PET-OMat-S (machine-learned potential) gives RbCuCl3 in I4/mcm a formation energy from the elements of -1.3 eV/atom.
PBEsol predicts that O_N (site 5 of 6) in trigonal HfNb₃Mo₂N₆ in P3m1 (16.7% O-doped) has a density of electronic states g(E) within roughly 0.4 eV on either side of the Fermi level of 0.407 states/eV per atom.
r²SCAN gives the (0001) hexagonal Mn₃Ge surface in P6₃/mmc (4.1 Å thin film) a density of electronic states g(E) within roughly 0.2 eV on either side of the Fermi level of 0.951 states/eV per atom, a degree of spin polarisation around E_F of 36.46 % and a largest atomic spin magnetic moment of 2.805 μ_B.
r²SCAN-L predicts that CoPtGe4 in R-3m has a density of electronic states g(E) within roughly 0.4 eV on either side of the Fermi level of 0.322 states/eV per atom.
PBEsol gives a (110) film of IrCoCuAl (about 8 Å thick, with Ru for the outermost Al) a mean NN distance of 2.456 Å, a geometric thickness (center to center of the outermost atoms) of 7.069 Å and a substituent–host NN distance in the slab of 2.367 Å.
PBEsol predicts that orthorhombic Pd₁₇PtTe₁₂ in Amm2 has a density of electronic states g(E) within roughly 0.4 eV on either side of the Fermi level of 0.531 states/eV per atom.
PBEsol gives tetragonal La₅Zn₃ in P4/mmm a density of electronic states g(E) within roughly 0.4 eV on either side of the Fermi level of 1.040 states/eV per atom.
rVV10 gives a sheet of Hf2ZrS4Se2 in C2 (1 layer) an electron affinity (EA) of 5.2 eV.
TM predicts that tetragonal VCo₃Ga₂ in P4/mmm has a density of electronic states g(E) within roughly 0.2 eV on either side of the Fermi level of 0.689 states/eV per atom.
HSE06 predicts that orthorhombic InTeS in Cmcm has a density of electronic states g(E) within roughly 0.2 eV on either side of the Fermi level of 0.096 states/eV per atom.
r²SCAN predicts that neutral Csᵢ in monoclinic CsLiHgSe₂ in C2/m (pure-element reservoirs, 30-atom supercell) has a formation energy of 1.7 eV.
PET-OMat-S+D3(BJ) (machine-learned potential) predicts that tetragonal MgPbP₂ in I4̄2d has a cell volume per atom of 26 A^3/atom.
r²SCAN predicts that neutral V_Ga (13-fold site) in rhombohedral BaIr₂PdGa₄ in R3̄m (pure-element reservoirs, 32-atom supercell) has a formation energy of 2.0 eV.
HSE06 gives Ir_Ta in B-tantalum pentoxide (on 1 of 8 sublattice sites) a cell parameter a of 12.79 Å, a unit-cell parameter b of 4.877 Å, a cell parameter along the c axis of 5.505 Å, an average distance from the dopant site to its 6 nearest neighbors of 1.961 Å and a relative change in mean atomic volume of -0.790 %.
HISS predicts that monoclinic Pb₃STeSe in C2/m (remark: doubtful) has a directional harmonic mean hole mass ⟨1/m_h*⟩⁻¹ of 0.136 mₑ.
optB86b-vdW gives Fe_Ir in orthorhombic IrGaAl₄ in Fddd (on 1 of 4 sublattice sites) a density of electronic states g(E) within roughly 0.4 eV on either side of the Fermi level of 0.397 states/eV per atom.
LDA predicts that In_Ag (6-fold site) in triclinic BaAg₂Bi₂ in P1̄ (on 1 of 12 sublattice sites) has a density of electronic states g(E) within roughly 0.4 eV on either side of the Fermi level of 0.278 states/eV per atom.
r²SCAN gives P_S (site 3 of 3) in orthorhombic Ba₂HgS₃ in Pnma (4.17% P-doped) a cell parameter a of 8.983 Å, a unit-cell parameter b of 4.390 Å, a cell parameter along the c axis of 17.39 Å, an average distance from the dopant site to its nearest neighbor of 2.460 Å and a relative change in mean atomic volume of 0.333 %.
r²SCAN gives Cd_Al in hexagonal AgAuAl₂O₄ in P6̄m2 (on 1 of 8 sublattice sites) a cell parameter a of 2.954 Å, a cell parameter along the c axis of 12.19 Å, an average distance from the dopant site to its 6 nearest neighbors of 2.162 Å and a relative change in mean atomic volume of 4.084 %.
MACE-MPA-0+D3(BJ) (machine-learned potential) predicts that the (1 1 0) monoclinic Ba₂Zr₃O₈ surface in C2/m (11.5 Å thin film) has a surface energy γ of 0.9 J/m².
PBEsol gives orthorhombic Mg₂ZnS₂Se in Cmc2₁ a directional harmonic mean hole mass ⟨1/m_h*⟩⁻¹ of 0.579 mₑ, a Voigt–Reuss–Hill shear modulus of 20.17 GPa, an aggregate Young's modulus Y (VRH) of 54.40 GPa, an isotropic Poisson ratio (VRH) of 0.348 and a longitudinal acoustic velocity (polycrystalline average) of 5.240 km s⁻¹.
r²SCAN+D3(BJ) gives Pt_As (6-fold site) in monoclinic arsenic telluride (on 1 of 12 sublattice sites) a cell parameter a of 14.39 Å, a unit-cell parameter b of 4.017 Å, a cell parameter along the c axis of 9.944 Å, an average distance from the dopant site to its 6 nearest neighbors of 2.718 Å and a relative change in mean atomic volume of -2.124 %.
r²SCAN predicts that monoclinic ordered CuSnAs₀.₅PSb₀.₅ in C2 has a density of electronic states g(E) within roughly 0.4 eV on either side of the Fermi level of 0.408 states/eV per atom and an energy of mixing ΔE_mix (reference states: Cu₂Sn₂P₃Sb and Cu₂Sn₂As₃Sb, both in space group C2) of -0.377 meV atom⁻¹.
PET-OMat-S (machine-learned potential) gives tetragonal Co₅Si in P4/mmm a bulk modulus B_0 of 198 GPa.
MS0 gives monoclinic Ca₃Pd₂Au₇ in C2/m (remark: doubtful: it includes the strain energy of another functional's geometry) a formation energy from the elements of -0.7 eV/atom.
HSE06 predicts that a (110)-oriented film of MnFe₂Ge (with a thickness of about 8 Å) (remark: doubtful) has a work function φ of 4.6 eV.
r²SCAN gives a neutral Ge vacancy (next to 3 Co and 6 Mn) in MnCoGe in P31m (27-atom cell, from the pure elements) (remark: doubtful: it relaxed to a cell whose proportions differ from the given one's by over 8%) a formation energy of 1.4 eV.
r²SCAN predicts that rhombohedral RhNiCu₂ in R3̄m has a cell parameter a of 2.583 Å, a cell parameter along the c axis of 24.86 Å, a calculated density of 10.01 g cm⁻³, a mean NN distance of 2.508 Å and a shortest interatomic distance of 2.483 Å.
PBEsol predicts that neutral V_Zn (site 1 of 2) in tetragonal ordered Mg₀.₂₅Zn₀.₇₅O in I4/mmm (40-atom simulation cell) has a calculated largest gap near E_F of 1.706 eV and a calculated energy gap between occupied and unoccupied states of 0.000 eV. When Mg0.25Zn0.75O (alloy, wurtzite, P63mc) is measured, the band gap is 3.8 eV (film, 300 K, optical absorption).
MS1 predicts that the (110) surface of CaMgYZn in F-43m (7.8 Å film) (remark: doubtful: it includes the strain energy of another functional's geometry) has a surface energy γ of 0.8 J/m².
HSE06 predicts that triclinic Cu₃AgHg₂Sn₂S₄Se₄ in P1 (remark: doubtful: it includes the strain energy of another functional's geometry) has an energy of mixing ΔE_mix (reference states: Cu₂HgSnS₂Se₂ and Ag₂HgSnS₂Se₂, both in space group P1) of 8.996 meV atom⁻¹.
DSH predicts that neutral S_Si in tetragonal Li₂RaSiS₄ in I4̄2m (32-atom simulation cell) has a calculated largest gap near E_F of 2.426 eV and a calculated energy gap between occupied and unoccupied states of 2.426 eV.